Si3Ge5 (P-43m) by PBE (remark: without LO-TO splitting) => highest zone-center phonon frequency 390 cm-1
Cr3Te (Fm-3m) by PET-OMat-S (machine-learned potential) (remark: without LO-TO splitting) => highest zone-center phonon frequency 249 cm-1
Mg2PbP2 (P-4m2, tetragonal) by PBE (remark: without LO-TO splitting) => highest zone-center phonon frequency 255 cm-1
Cu2FeH6 (Fm-3m, cubic) by PBE (remark: without LO-TO splitting) => highest zone-center phonon frequency 1893 cm-1
MgHgSe2 (R3m), -0.8% biaxial strain in the (0001) plane by MACE-MPA-0 (machine-learned potential) (remark: without LO-TO splitting) => highest zone-center phonon frequency 264 cm-1
WSi2O6 (C222, orthorhombic) by PET-OMat-S (machine-learned potential) (remark: without LO-TO splitting) => highest zone-center phonon frequency 1043 cm-1
SnSiO4 (C2, monoclinic), in the GeSiO4 lattice by PBEsol (remark: without LO-TO splitting) => highest zone-center phonon frequency 1113 cm-1
In2GaAlSe6 (Cm, monoclinic) by MACE-MPA-0 (machine-learned potential) (remark: without LO-TO splitting) => highest zone-center phonon frequency 250 cm-1
MnSe (P63/mmc, hexagonal) by MACE-MPA-0 (machine-learned potential) (remark: without LO-TO splitting) => highest zone-center phonon frequency 172 cm-1
NaLuVO4 (I4mm, tetragonal) by PET-OMat-S (machine-learned potential) (remark: without LO-TO splitting) => highest zone-center phonon frequency 677 cm-1
rock-salt PbTe (Fm-3m) by LDA (remark: without LO-TO splitting) => highest zone-center phonon frequency 49 cm-1; vs measured: highest zone-centre phonon = 25.81 cm⁻¹ (rocksalt, single crystal, 100 K, inelastic neutron scattering)
AuCuIn2O4 (C2/m) by MACE-MPA-0+D3(BJ) (machine-learned potential) (remark: without LO-TO splitting) => highest zone-center phonon frequency 575 cm-1